Ga4Al2P5Sb (No. 6), on the lattice of Ga4Al2As5Sb
functional: GGA-PBEsol
remark: without LO-TO splitting
top zone-centre optical mode: 393 cm⁻¹

HfAg5Sn2 (No. 25)
functional: GGA-PBEsol
formation enthalpy: 0.0 eV atom⁻¹

Co3NiGe4 (No. 146), +0.8% biaxial strain in the (0001) plane
functional: GGA-PBEsol
E(ε) − E(0): 1.516 meV/atom
avg. in-plane stress (+ = tension): 2.453 GPa

Zn2Au2O5 (No. 164)
functional: PBE+D3(BJ)
mean atomic volume: 12 Å3/atom

Mo6InAs (Pm-3)
functional: PET-OMAD-S (machine-learned potential)
lowest zone-center optical phonon frequency (negative if imaginary): 120.7 cm⁻¹

BiAlPAs (No. 160), on the lattice of InAlPAs
functional: GGA-PBE
density of states within about 0.2 eV of the Fermi energy: 0.313 states/eV per atom

klockmannite CuSe, -1.2% biaxial strain in the (0001) plane
functional: LDA
density of states within about 0.4 eV of the Fermi energy: 0.290 states/eV per atom
E(ε) − E(0): 4.159 meV/atom
avg. in-plane stress (+ = tension): -2.959 GPa

alpha-quartz SiO2 (P3121), +2% biaxial strain in the (0001) plane, other dimensions held
functional: PBE+D3(BJ)
calculated energy band gap: 5.7 eV
experiment: unstrained SiO2 (quartz, P3121): band gap 9.0 eV (approximate)

Hg5SeTe4 (I-4)
functional: Stillinger-Weber (force field)
incompressibility: 44 GPa

Zn3SeTe2 (No. 36), +4.5% biaxial strain in the (001) plane, other dimensions held
functional: SevenNet-l3i5 (machine-learned potential)
E(ε) − E(0): 34.45 meV/atom
avg. in-plane stress (+ = tension): 3.969 GPa

CuTaS3 (No. 62), +2.4% biaxial strain in the (001) plane, other dimensions held
functional: PET-OMat-S+D3(BJ) (machine-learned potential)
E(ε) − E(0): 9.374 meV/atom
avg. in-plane stress (+ = tension): 3.114 GPa

TiMoSeTe3, free-standing 2D crystal, on the lattice of WMoSeTe3
functional: HSE
remark: doubtful: this k-mesh is coarse for a metal
work function: 5.1 eV

In6SbAs2P3 (No. 157)
functional: PBE+D3(BJ)
calculated energy band gap: 0.0 eV

Mg3CdCo2Te6 (Pm)
functional: SevenNet-l3i5 (machine-learned potential)
mean atomic volume: 31 Å3/atom

HfSnS4, free-standing 2D crystal
functional: LDA
electron affinity χ: 6.5 eV

TiS2, free-standing 2D crystal
functional: GGA-PBEsol
unit cell dimension a: 3.289 angstrom
⟨d_NN⟩: 2.424 angstrom
thickness between the outermost atoms: 3.014 angstrom

InAlBi2 (No. 115)
functional: LDA
mean atomic volume: 34 Å3/atom

SnZrO3 (R3m), +1% biaxial strain in the (0001) plane, other dimensions held
functional: r²SCAN
ε(0): 23

MoSeTe (No. 187), P-6m2 order with 7% unlike pairs
functional: PET-OMat-S+D3(BJ) (machine-learned potential)
formation enthalpy: -0.5 eV atom⁻¹

β-MoGe2, -0.5% biaxial strain in the (001) plane
functional: PET-MAD-S 1.6 (machine-learned potential)
mean atomic volume: 15 Å3/atom
experiment: unstrained MoGe2 (Pnma): volume 15.65 Å³/atom (diffraction)

rhombohedral Al4C3 (No. 166), +3% biaxial strain in the (0001) plane, other dimensions held
functional: WC
hole effective mass (harmonic mean over directions): 0.674 mₑ

FePd3Ni3Al (P-4m2)
functional: PET-OMat-S (machine-learned potential)
lowest zone-center optical phonon frequency (negative if imaginary): 103.1 cm⁻¹

L11 NiCu
functional: GGA-PBE
density of states within about 0.2 eV of the Fermi energy: 0.843 states/eV per atom
average Fermi velocity: 3.528 10⁵ m/s

Zn2SeTe (No. 156)
functional: LDA
mean atomic volume: 25 Å3/atom

Cd4SSeTe2 (P-42m)
functional: GGA-PBEsol
lowest zone-center optical phonon frequency (negative if imaginary): 37.92 cm⁻¹

Ba2CoMoO6 (No. 123)
functional: MACE-MPA-0 (machine-learned potential)
lowest zone-center optical phonon frequency (negative if imaginary): -166.0 cm⁻¹

NaBiS2 (No. 141), +3% biaxial strain in the (001) plane, other dimensions held
functional: r²SCAN
electron effective mass m*: 0.17 mₑ

Sb3V3N8 (No. 6)
functional: LAK
remark: doubtful: it includes the strain energy of another functional's geometry
formation enthalpy: -0.3 eV atom⁻¹

RuNi2Al (Fm-3m)
functional: WC
magnetization M: 0.2 μ_B/atom

Ge2N2O (No. 36), -0.5% uniaxial strain along [001]
functional: vdW-DF-C09
electron effective mass m*: 0.32 mₑ

Ge3Si3N8 (No. 174), +2% biaxial strain in the (0001) plane
functional: GGA-PBE
calculated energy band gap: 2.8 eV

LiTl2VF6 (No. 15)
functional: PBE+U
highest spin magnetic moment among all atomic sites: 1.900 Bohr magnetons